* chalcopyrite CuInSe2 in I-42d, +1.5% biaxial strain in the (001) plane: SevenNet-0 (machine-learned potential) volume per atom 25.6 A^3/atom [lab value: unstrained CuInSe2 (I-42d): volume = 24.29 Å³/atom (diffraction)]
* ordered Hf0.5Zr0.5SeTe in P-3m1, +1.5% biaxial strain in the (0001) plane: r²SCAN+D3(BJ) volume per atom 28.6 A^3/atom
* ordered AlP0.5Sb0.5 in R3m, -2.4% biaxial strain in the (11-20) plane: DFT (PBEsol) volume per atom 23.9 A^3/atom
* rock-salt MgSe in Fm-3m: MACE-MPA-0 (machine-learned potential) incompressibility 62 GPa [lab value: bulk modulus = 62.8 GPa (powder, energy-dispersive X-ray diffraction under pressure)]
* C40 Si2W, -4.5% biaxial strain in the (0001) plane: DFT (PBEsol) computed Eg 0.38 eV [lab value: Si2W (hexagonal, P6222): band gap = 0.4 eV (film, thermal gap from intrinsic region above 800 K, metastable phase, sheet resistivity vs temperature)]
* ordered Ge0.625Si0.375 in Cm, +3% biaxial strain in the (001) plane: PET-MAD-S 1.6 (machine-learned potential) volume per atom 22.6 A^3/atom
* Ba2O6TaTi in P4/mmm: LAK electronic DOS in a window of about ±0.2 eV centered on the Fermi energy 0.220 states/eV per atom, spin polarisation in the vicinity of the Fermi level 40.84 %, maximum local spin moment 0.530 μB
* AsGaIn3N3 in Amm2: DFT (PBEsol) density ρ 6.468 g/cc, mean nearest-neighbour distance 2.122 angstrom, a 3.647 angstrom, b-axis lattice constant 7.238 angstrom, lattice parameter c 10.33 angstrom, avg. NN distance at the N site (4 neighbors) 2.170 angstrom
* Zr2TiWSi4 in Pmm2: DFT (PBEsol) volume per atom 16.2 A^3/atom
* ordered PbTe0.75Se0.25 in Pm-3m, on the lattice of Ba4Te3Se: MACE-MPA-0 (machine-learned potential) (remark: without LO-TO splitting) maximum zone-center phonon frequency (no LO-TO splitting) 54 cm⁻¹
* Al2NiO4 spinel, -1.5% uniaxial strain along [110]: DFT (PBEsol) density ρ 4.485 g/cc, mean nearest-neighbour distance 1.912 angstrom, shortest bond length from O to its first coordination sphere 1.905 angstrom, longest center-to-vertex distance in the O coordination polyhedron 1.939 angstrom, mean strain normal to the load axis 0.523 % [lab value: unstrained Al2NiO4 (spinel, Fd-3m): density = 4.45 g/cm³]
* BiInN2 in R-3m: DFT (PBE) elastic stiffness coefficient c44 63.01 GPa, ν (Hill average) 0.293, longitudinal wave velocity of the polycrystalline aggregate 4.830 km s⁻¹, shear sound speed (polycrystalline) 2.614 km s⁻¹, elastic-constant Debye temperature TD 351.2 K